HISS run on Sr3PdP4 [Immm], (010) surface, 13.6 Å film finished: work function = 3.5 eV
DFT-HSE06 run on In6P2AsSb3 [Pm] finished: calculated widest gap near the Fermi level = 0.248 eV, calculated gap between filled and empty levels = 0.248 eV
HSEsol run on (110) VW3Cr4 surface [P4/mmm, No. 123], 4.2 Å thick film finished: calculated band gap = 0.0 eV
r2SCAN+SOC run on (100) PdGa3 surface [Cmcm, No. 63], 5.1 Å thick film finished: calculated band gap = 0.0 eV
DFT-HSE06 run on Ca3Mg2Zn2, thin film exposing the (100) face, ≈11-Å-thick layer with the outermost Mg substituted by Cd, indices in the ordered crystal's lattice basis finished: density of states within about 0.2 eV of the Fermi level = 0.631 states/eV per atom
DFT-PBEsol run on (010) EuH2 surface [Pnma, No. 62], 3.6 Å thick film finished: net magnetic moment = 2.3 μB/atom
DFT-PBEsol run on (100) TaPt2Pd surface [Pmmn, No. 59], 13.6 Å thick film finished: density of states within about 0.2 eV of the Fermi level = 0.443 states/eV per atom
DFT-r2SCAN run on Sr4PbS5 [I4/m], (110) surface, 6.7 Å film finished: calculated smallest direct gap = 2.718 eV
DFT-PBEsol run on NbWMoCo5 [Amm2], neutral Nb vacancy, 32-atom cell finished: mean outward shift of the defect site's first shell of neighbours = -0.079 Å, largest shift of a host atom = 0.326 Å
DFT-r2SCAN run on Na2SrPbCl6 [R3], neutral Na vacancy (site 1 of 2), 40-atom cell, from the pure elements finished: formation energy = 5.0 eV
HSE03 run on BaLaGeSn [Amm2, No. 38] finished: density of states within about 0.4 eV of the Fermi level = 0.677 states/eV per atom
DFT-HSE06 run on Zr3Ir [I-42m], (100) surface, 13.3 Å film finished: calculated band gap = 0.0 eV; vs expt.: bulk Zr3Ir (I-42m): band gap = 0 eV (a metal, no gap)
DFT-r2SCAN run on RhNiCu2 [C2/m], (010) surface, 7.7 Å film (remark: doubtful) finished: work function = 4.5 eV
DFT-PBEsol run on PtPd8Sn2, (001) film, about 12 Å thick (on the ordered crystal's own axes), with Cu for the outermost Pd finished: calculated band gap = 0.0 eV
WC run on InSc3O6 [Cm, No. 8] finished: calculated band gap = 3.5 eV
DFT-PBEsol run on Fe6PtPdNi2 [P4mm, No. 99] finished: bulk modulus = 204 GPa
BEEF-vdW run on TaAs [I41md], Nb substituting for As, 1 in 18 (remark: doubtful: it includes the strain energy of another functional's geometry) finished: substitution energy = 3.5 eV
SevenNet-0 (machine-learned potential) run on 1T-PtSe2 [P-3m1, No. 164], Y_Pt, 1 of 9 replaced (remark: doubtful: it includes the strain energy of another functional's geometry) finished: substitution energy = -2.6 eV
TASK run on double perovskite MgLa2GeO6, Y_La, 1 of 8 replaced finished: calculated widest gap near the Fermi level = 5.774 eV, calculated gap between filled and empty levels = 5.774 eV
DFT-PBEsol run on BaPtO3 [P63mc, No. 186] finished: formation energy = -1.6 eV/atom
DFT-r2SCAN run on (100) BaIr2BAs surface [I4mm, No. 107], 11.9 Å thick film finished: mean distance to the nearest neighbour = 2.373 Å, distance between the film's outermost nuclei = 11.21 Å, shortest distance between two atoms = 1.987 Å
DFT-r2SCAN run on MnPtGe [P-6m2], (11-20) surface, 6.4 Å film finished: surface energy = 1.3 J/m2
HISS run on Zr2N2O [I4/mmm], (101) surface, 3.8 Å film finished: calculated smallest direct gap = 4.857 eV
SOGGA run on BaCoSi2, thin film exposing the (100) face, slab thickness of about 10 Å, surface indexed in the ordered cell finished: density of states within about 0.2 eV of the Fermi level = 0.820 states/eV per atom
DFT-HSE06 run on AlB2N2P [P3m1, No. 156], C_P (3-fold site), x_C = 12.5% (remark: doubtful: the k-mesh, or the interpolation on it, may be too coarse) finished: density of states within about 0.4 eV of the Fermi level = 0.071 states/eV per atom
DFT-r2SCAN run on BaSrF2 [R-3m], (11-20) surface, 6.6 Å film finished: surface energy = 0.4 J/m2
DFT-HSE06 run on (10-10) Ta2W9Mo surface [P-3m1, No. 164], 11.6 Å thick film (remark: doubtful: it includes the strain energy of another functional's geometry) finished: surface energy = 3.9 J/m2
DFT-r2SCAN run on V2MoB6 [P6/mmm, No. 191] finished: density of states within about 0.4 eV of the Fermi level = 0.393 states/eV per atom
DFT-HSE06 run on Ge3N4, thin film exposing the (0001) face, approx. thickness 8 Å, P instead of the outermost N finished: electron affinity = 4.4 eV
HSE12s run on (010) IrNi5Zn6 surface [Cmmm, No. 65], 12.2 Å thick film finished: work function = 4.5 eV
DFT-PBEsol run on Sc3AlO6 [Cmc21], Cl substituting for O (site 2 of 4), 1 in 24 finished: net spin moment of the cell = 1 μB, largest spin moment on one atom = 0.112 μB
HISS run on NiV2F12 [P-1, No. 2], 2D sheet, thickness of 2 layers finished: ionization energy = 10.8 eV